{"compound": "Sn3Ti2Zr3", "space_group": "P6_3/mcm", "method": "DFT (PBEsol)", "magnetization M [μ_B/atom]": 0.00}
{"compound": "LuAgCd3Se5", "space_group": "P3m1", "system": "temperature: 300, bands: hse06, carriers: electrons, doping: 19", "method": "perturbation theory (r²SCAN)", "electronic contribution to the dielectric constant as entered in AMSET": 6.8}
{"compound": "H6Mg2Ru", "space_group": "I4/m", "method": "DFT (r2SCAN)", "calculated density [g cm⁻³]": 3.56, "E_coh [eV/atom]": 3.04}
{"compound": "Al2F15Lu3", "space_group": "R-3c", "method": "DFT (r2SCAN)", "remark": "without LO-TO splitting", "highest-frequency Γ mode without LO–TO splitting [cm-1]": 713}
{"compound": "cubic TeZn", "system": "(211) surface plane", "method": "DFT (r2SCAN)", "specific surface energy [J m-2]": 0.48, "experiment": "TeZn (F-43m): surface energy 0.56 J/m² ((110) face, fracture energy, fracture experiments)"}
{"compound": "InSbSe3", "space_group": "R3m", "method": "DFT (r2SCAN)", "remark": "without LO-TO splitting", "highest-frequency Γ mode without LO–TO splitting [cm-1]": 208}
{"compound": "CaNi2Ge2", "space_group": "I4/mmm", "method": "DFT (PBEsol)", "calculated density [g cm⁻³]": 6.26, "total density of states (TDOS) at EF [per eV per atom]": 0.60}
{"compound": "Br5RbTl4", "space_group": "P4/mmm", "method": "r²SCAN+rVV10", "mh* along the heaviest direction [m₀]": 2.82, "vertical energy spacing from the valence band edge to the next band below [eV]": 0.60, "minimum energy separation to the next conduction band for states near the CBM [eV]": 0.81, "smallest separation ΔE_min to the next band for near-edge hole states [eV]": 0.28}
{"compound": "chalcopyrite CuInTe2", "method": "r²SCAN+rVV10", "formation energy [eV/atom]": -0.33, "experiment": "formation enthalpy -107.1 kJ/mol"}
{"compound": "Ba2NO3Ta", "space_group": "Immm", "method": "a calculation of effective masses (r²SCAN on HSE06's structure, without spin-orbit coupling)", "mh* along the heaviest direction [m₀]": 46.83, "vertical energy spacing from the valence band edge to the next band below [eV]": 0.80, "minimum energy separation to the next conduction band for states near the CBM [eV]": 1.02, "smallest separation ΔE_min to the next band for near-edge hole states [eV]": 0.69, "absolute CBM offset between spin channels [eV]": 0.00, "energy separation between the VBM and the opposite-spin valence band edge [eV]": 0.00}
{"compound": "K2NbO6Sb", "space_group": "I4/mmm", "method": "DFT (r2SCAN)", "ε∞": 4.61, "frequency of the lowest Γ-point optical mode [cm-1]": 95, "highest phonon frequency at Γ with the non-analytical term correction [cm-1]": 864, "mean polar phonon frequency [cm-1]": 180}
{"compound": "LuZn2", "space_group": "Imma", "method": "r²SCAN+rVV10", "magnetization M [μ_B/atom]": 0.00}
{"compound": "NiTa2Se5", "space_group": "C2/c", "method": "r²SCAN+rVV10", "formation energy [eV/atom]": -0.83}
{"compound": "FHgO2Se", "space_group": "P-1", "method": "DD-r²SCANH with spin-orbit coupling", "smallest vertical gap relative to the band gap Eg, both from DD-r2SCANH [eV]": 0.06}
{"compound": "Na2NiP2", "space_group": "Cmcm", "method": "r²SCAN+rVV10", "calculated density [g cm⁻³]": 2.93, "E_hull (compound itself excluded from the hull) [meV/atom]": 31, "E_coh [eV/atom]": 3.36}
{"compound": "AgBrCl", "space_group": "C2/m", "method": "r²SCAN+rVV10", "formation energy [eV/atom]": -0.39}
{"compound": "FeMoP", "space_group": "Pnma", "method": "DFT (r2SCAN)", "volume per atom [Å3/atom]": 11.9}
{"compound": "B2Rh2Sr", "space_group": "Fddd", "method": "r²SCAN, for the best-conducting or the mean polarisation", "lowest plasmon energy for the electric field along the most conductive direction or averaged over directions [eV]": 12.89}
{"compound": "ordered Li2Ge0.5Si0.5", "space_group": "Amm2", "method": "DFT (r2SCAN)", "magnetization M [μ_B/atom]": 0.00}
{"compound": "ILiO3", "space_group": "P6_3", "method": "r²SCAN+D4", "volume per atom [Å3/atom]": 13.1, "experiment": "volume 13.44 Å³/atom (diffraction)"}
{"compound": "O7Pb2V2", "space_group": "C2/c", "method": "r²SCAN+rVV10", "calculated density [g cm⁻³]": 6.56, "E_hull (compound itself excluded from the hull) [meV/atom]": 18, "E_coh [eV/atom]": 5.48, "experiment": "O7Pb2V2 (chervetite, P21/c): density 6.31 g/cm³ (measured specific gravity)"}
{"compound": "AtBiGe", "space_group": "R-3m", "method": "rev-vdW-DF2", "calculated density [g cm⁻³]": 7.46, "E_hull (compound itself excluded from the hull) [meV/atom]": 142, "total density of states (TDOS) at EF [per eV per atom]": 0.16}
{"compound": "BaInLaTe3", "space_group": "Imm2", "method": "r²SCAN with spin-orbit coupling", "αR (CBM, r2SCAN) [eV Å]": 0.05, "single-axis share of the spin texture at the conduction band minimum in r²SCAN [%]": 67, "overall single-axis fraction of the CBM spin texture (r2SCAN) [%]": 48, "valley splitting Δv of the valence band edge at the r²SCAN level [meV]": 0.000}
{"compound": "L12 AgAu3", "method": "DFT (PBEsol)", "logarithmically averaged phonon energy ħω_log [meV]": 9.5, "electron–phonon coupling constant times mean square phonon energy [meV²]": 20}